Simulation summary

CuSrH3 in Pm-3m
functional: GGA-PBEsol
formation energy: -0.38 eV/atom

ReV2NbZr2 in C2/m, +1.5% biaxial strain in the (010) plane
functional: GGA-PBEsol
longest distance from Re to its first shell of neighbours: 2.666 Å
strain normal to the (010) plane: -1.811 %

Zn2CdO3 in Cm, +2% uniaxial strain along [010], other dimensions held
functional: GGA-PBEsol
mean distance to the nearest neighbour: 2.010 Å
shortest distance from Zn to its first shell of neighbours: 1.942 Å
longest distance from Zn to its first shell of neighbours: 2.052 Å

MnCrGa2 in Fm-3m
functional: LDA
remark: without LO-TO splitting
highest zone-center phonon frequency: 268 cm-1

NbRh in Pmma
functional: PET-OMAD-S (machine-learned potential)
volume: 15.4 Å³/atom
measured: volume 15.25 Å³/atom (diffraction)

Ta2HfV2C5 in Immm, -1.6% biaxial strain in the (010) plane
functional: GGA-PBE
remark: doubtful: the k-mesh, or the interpolation on it, may be too coarse
density of states within about 0.2 eV of the Fermi level: 0.373 states/eV per atom

ordered IrSe1.5Te0.5 in P3m1
functional: PBE+D3(BJ)
density: 9.896 g/cm³
mean distance to the nearest neighbour: 2.542 Å
lattice constant a: 3.544 Å
lattice constant c: 11.55 Å
mean distance from the Ir site to its 6 nearest neighbours: 2.559 Å

YSi2NbO8 in I-4, -3.6% biaxial strain in the (001) plane
functional: PBE0
calculated band gap: 5.29 eV

TlYSSe in R3m
functional: MACE-MPA-0 (machine-learned potential)
shear modulus (Hill average): 21.71 GPa
Young's modulus (Hill average): 54.25 GPa
elastic constant C11: 71.39 GPa
elastic constant C12: 18.60 GPa
elastic constant C13: 20.26 GPa
elastic constant C33: 64.00 GPa

zinc metagermanate ilmenite, +1% biaxial strain in the (10-10) plane
functional: r2SCAN+D3(BJ)
calculated smallest direct gap: 2.747 eV

A-lanthanum oxide
functional: GW (G₀W₀@PBE)
calculated smallest direct gap: 5.333 eV
measured: La2O3 (C-form, Ia-3): optical gap 5.6 eV (film, onset of strong absorption, UV absorption edge)

silicon carbide in P6_3/mmc, at 4 GPa
functional: r2SCAN+rVV10
calculated band gap: 0.53 eV
measured: SiC (2H, P63mc) at ambient pressure: band gap 3.3 eV (298 K, indirect, approximate)

ordered W0.5Mo0.5S2 in P-6m2, -3% biaxial strain in the (0001) plane
functional: LDA
energy relative to the unstrained cell: 32.00 meV/atom
mean in-plane stress, positive in tension: -10.28 GPa

ordered Pd2Ge0.5Si0.5 in C2/m, -1.2% biaxial strain in the (001) plane
functional: GGA-PBEsol
longest distance from Pd to its first shell of neighbours: 3.105 Å
strain normal to the (001) plane: 1.447 %

ordered HfPtS3.5Se0.5 in Cm
functional: PET-MAD-S 1.6 (machine-learned potential)
remark: without LO-TO splitting
highest zone-center phonon frequency: 336 cm-1

Zr4CAs4 in I4/mmm, +4.5% biaxial strain in the (001) plane
functional: PET-MAD-S 1.6 (machine-learned potential)
volume: 27.4 Å³/atom

W3Zr4N7 in C2/m
functional: PET-MAD-S 1.6 (machine-learned potential)
lowest optical phonon at the zone centre (negative if imaginary): -171.7 cm⁻¹

GaAlSb2 in Cm
functional: r2SCAN+D4
mean electron effective mass: 0.12 m_e

Zn2AuNi2Ti in P4mm
functional: optB86b-vdW
density of states within about 0.2 eV of the Fermi level: 0.765 states/eV per atom

ordered NbS1.5Se0.5 in P-3m1
functional: GGA-PBE
remark: doubtful
density of states within about 0.4 eV of the Fermi level: 0.689 states/eV per atom

WZr2HfF12 in R-3m
functional: PET-OMat-S (machine-learned potential)
remark: doubtful: it relaxed to a cell whose proportions differ from the given one's by over 8%
bulk modulus: 75 GPa

VLiK2S4 in Fddd, -2% biaxial strain in the (001) plane
functional: PBEsol+U
mean electron effective mass: 1.81 m_e

Sr2CuO2Br2 in I4/mmm, +0.75% uniaxial strain along [001]
functional: rev-vdW-DF2+U
density of states within about 0.2 eV of the Fermi level: 0.119 states/eV per atom

ordered In0.5Al0.5Bi in R-3m, +1.5% uniaxial strain along [0001]
functional: PET-OMAD-S (machine-learned potential)
volume: 27.7 Å³/atom

Cr in Im-3m
functional: WC
density of states within about 0.2 eV of the Fermi level: 0.674 states/eV per atom
mean Fermi velocity: 5.453 10⁵ m/s

C3Si2 in R3m, +0.5% biaxial strain in the (0001) plane
functional: GGA-PBEsol
volume: 9.8 Å³/atom

ordered ScIn0.5Ga0.5Se3 in R3, +2% biaxial strain in the (0001) plane, other dimensions held
functional: GGA-PBEsol
remark: doubtful: the gap is so narrow that the bands may be inverted
hole mass (harmonic mean over directions): 0.644 m_e

HfSSe in P3m1, +1.5% biaxial strain in the (0001) plane
functional: rev-vdW-DF2
remark: without LO-TO splitting
highest zone-center phonon frequency: 284 cm-1

gallium antimonide in Cmcm
functional: GGA-PBEsol
remark: doubtful
density: 7.022 g/cm³
measured: GaSb (zincblende, F-43m): density 5.61 g/cm³ (298 K)

SrCdF4 in P4/nmm
functional: GGA-PBEsol
calculated smallest direct gap: 3.898 eV

Ti3SrBa2O9 in Cmmm
functional: rigid-ion Morse (force field)
remark: without LO-TO splitting
highest zone-center phonon frequency: 695 cm-1

WTiNb2O8 in Cm
functional: r²SCAN
shortest distance from W to its first shell of neighbours: 1.764 Å
longest distance from W to its first shell of neighbours: 2.301 Å